Calculated properties

LDA run on Pt3SSe5 (space group R3), ultrathin sheet, 1 monolayer (remark: doubtful) finished: ionization potential = 6.06 eV
RPBE run on Pb5SSe4 (space group I4/mmm), (1 1 0) facet, 12.1 Å thick film finished: ionization potential = 4.24 eV
PBE0@PBE run on gallium(III) phosphide (GaP), (1 1 0) facet, 9.6 Å thick film finished: ionization potential = 6.10 eV [experiment: ionisation energy 6.01 eV ((110) face)]
LDA run on zinc-blende CuCl (space group F-43m), (110) surface, 7.5 Å film finished: ionization potential = 5.57 eV
PBEsol run on GeSb2SeTe3, ultrathin sheet (remark: doubtful) finished: ionization potential = 4.47 eV
PBEsol run on Ge6SiC (space group P3m1), (11-20) facet, 3.8 Å thick film finished: ionization potential = 4.69 eV
PBEsol run on InGaBi2 (space group P3m1), (11-20) facet, 6.9 Å thick film finished: ionization potential = 4.48 eV
vdW-DF2 run on GeBi2Te4 (space group R3m), ultrathin sheet, 1 monolayer (remark: doubtful) finished: ionization potential = 4.83 eV
PBEsol run on In5As3Sb2 (space group I-4m2), (1 0 0) facet, 4.4 Å thick film finished: ionization potential = 4.75 eV
rev-vdW-DF2 run on InGaSeTe (space group Cm), sheet, 2 layers (remark: doubtful) finished: ionization potential = 5.35 eV
LDA run on 2H-tungsten telluride (space group P63/mmc), ultrathin sheet, N = 4 layers finished: ionization potential = 4.71 eV
PBE+D3(BJ) run on alpha-cristobalite silicon dioxide, (0 0 1) facet, 8.8 Å thick film finished: ionization potential = 8.09 eV [experiment: SiO2 (amorphous): ionisation energy 9.4 eV]
LDA run on CaCdBr4 (space group P2/m), ultrathin sheet, N = 2 layers finished: ionization potential = 7.65 eV
PBE run on tetragonal WO3 (space group P4/ncc), (100) surface, 13.4 Å film finished: ionization potential = 8.61 eV
HSE06@PBE run on α-gallium(III) oxide (space group R-3c), (0001) facet, 4.5 Å thick film finished: ionization potential = 7.45 eV
r2SCAN run on rock salt rubidium hydride, (1 1 0) facet, 12.6 Å thick film finished: ionization potential = 3.31 eV
r2SCAN run on Cd2HgS2Se (space group Cm), (0 1 0) facet, 8.3 Å thick film finished: ionization potential = 6.02 eV
LDA run on sodium nitrite (NaNO2) (space group Imm2), (0 1 0) facet, 8.1 Å thick film finished: ionization potential = 6.40 eV
PBE run on KTiSe2 (space group R3m), (11-20) facet, 3.7 Å thick film finished: ionization potential = 3.53 eV
r2SCAN+rVV10 run on BiSbSe2Te (space group C2/m), sheet, 2 layers finished: ionization potential = 5.45 eV
HSE06 run on HgZnTe2 (space group R3m), (11-20) facet, 6.7 Å thick film finished: ionization potential = 5.50 eV
LDA run on InGaSb2 (space group P3m1), (11-20) facet, 4.5 Å thick film finished: ionization potential = 5.20 eV
PBEsol run on InAl4Sb5 (space group R3m), (11-20) facet, 8.8 Å thick film finished: ionization potential = 4.84 eV
HSE06@PBE run on CsRbO2 (space group Imm2), (1 0 0) facet, 10.5 Å thick film finished: ionization potential = 3.30 eV
RPBE run on SiGeAsP, ultrathin sheet finished: ionization potential = 5.49 eV
PBE run on CuPt-ordered In2SbAs, (11-20) facet, 4.5 Å thick film finished: ionization potential = 4.95 eV
LDA run on Sn2Pt2S3Se5 (space group Pm), ultrathin sheet, N = 2 layers (remark: doubtful) finished: ionization potential = 5.89 eV
HSE06@PBE run on lithium hydroxide (LiOH) (space group P4/nmm), ultrathin sheet, N = 5 layers finished: ionization potential = 6.33 eV
RPBE+D3 run on niningerite (magnesium sulphide), (0 0 1) facet, 12.9 Å thick film finished: ionization potential = 5.44 eV
r2SCAN run on h-BN-type magnesia, (0001) facet, 6.3 Å thick film finished: ionization potential = 5.83 eV [experiment: MgO (Fm-3m): ionisation energy 6.7 eV (MIES)]
LDA run on MgSn3O4 (space group Pmm2), ultrathin sheet, N = 2 layers (remark: doubtful) finished: ionization potential = 5.01 eV
PBE run on copper gallium telluride (CuGaTe2) (space group R-3m), (11-20) facet, 4.0 Å thick film finished: ionization potential = 5.17 eV